First-principles data

tetragonal urea (CH4ON2)
functional: r2SCAN+rVV10
first-order pressure coefficient of the electronic gap: 72.2 meV/GPa
calculated band gap volume deformation potential: -1.34 eV
calculated direct-gap volume deformation potential aV: -1.34 eV
bulk modulus: 18.6 GPa
lab value: bulk modulus = 11.2 GPa (298 K, adiabatic)

Sr2MgF6 (space group I4/mmm, tetragonal)
functional: r²SCAN
first-order pressure coefficient of the electronic gap: 44.6 meV/GPa
calculated band gap volume deformation potential: -3.17 eV
calculated direct-gap volume deformation potential aV: -3.17 eV
bulk modulus: 71.0 GPa

BaTiSiO5 (space group C2/c, monoclinic)
functional: r²SCAN
first-order pressure coefficient of the electronic gap: 24.3 meV/GPa
calculated band gap volume deformation potential: -3.38 eV
calculated direct-gap volume deformation potential aV: -3.55 eV
bulk modulus: 139 GPa

β-HfF4
functional: r²SCAN
first-order pressure coefficient of the electronic gap: 16.4 meV/GPa
calculated band gap volume deformation potential: -2.37 eV
calculated direct-gap volume deformation potential aV: -2.41 eV
bulk modulus: 145 GPa